GGA-PBEsol predicts that Y2ZrN3 (I4/mmm, No. 139) has a bulk modulus of 198 GPa.
PBEsol+DMFT predicts that Nb3FeRh2 (P4/mmm, No. 123) has a largest lasting moment of a d shell in the paramagnet of 0.567 μB, a largest instantaneous moment of a d shell of 1.831 μB and a mass enhancement of the quasiparticles of 1.347.
PET-OMat-S (machine-learned potential) predicts that Fe7CoN2 (I4/mmm, No. 139) has a volume of 10.7 Å³/atom.
HISS predicts that TaNbNi (Ima2, No. 46) has a transverse speed of sound in a polycrystal of 2.683 km/s and an elastic Debye temperature of 360.5 K.
r²SCAN predicts that CaAuZn2Sn (I4mm) has a density of 7.542 g/cm³, a mean distance to the nearest neighbour of 2.759 Å, a lattice constant a of 4.281 Å, a lattice constant c of 11.69 Å and a mean distance from the Ca site to its 16 nearest neighbours of 3.471 Å.
GGA-PBEsol predicts that Lu3TlC (Pm-3m) has a Poisson's ratio (Hill average) of 0.171, a longitudinal speed of sound in a polycrystal of 4.114 km/s, a transverse speed of sound in a polycrystal of 2.593 km/s and an elastic Debye temperature of 307.9 K.
PET-MAD-S 1.6 (machine-learned potential) gives InAl2P2As (P3m1, No. 156) (biaxially strained by +3% in the (10-10) plane) an energy relative to the unstrained cell of 17.50 meV/atom and a mean in-plane stress, positive in tension of 3.962 GPa.
r²SCAN predicts that Mg3Pb4S7 (R-3m, No. 166) (uniaxial [0001] strain of +1.5%) (remark: without LO-TO splitting) has a highest zone-center phonon of 333 cm-1.
Experimentally, SiC (27-layer polytype, R3m) at ambient pressure has a volume of 10.34 Å³/atom (diffraction). GFN1-xTB (tight binding) gives 4H-silicon carbide (at 5 GPa) a volume of 11.0 Å³/atom.
MACE-MPA-0 (machine-learned potential) predicts that Sc2CuGa3 (P3m1, No. 156) has an elastic constant C44 of 65.31 GPa, a Poisson's ratio (Hill average) of 0.204, a longitudinal speed of sound in a polycrystal of 5.235 km/s, a transverse speed of sound in a polycrystal of 3.192 km/s and an elastic Debye temperature of 404.6 K.
rSCAN gives Ba3PtO4 (I4/mmm) (remark: doubtful: it includes the strain energy of another functional's geometry) a formation energy of -2.22 eV/atom.
HISS+SOC gives Zr2VTiSi4 (Pm, No. 6) a computed band gap of 0.00 eV.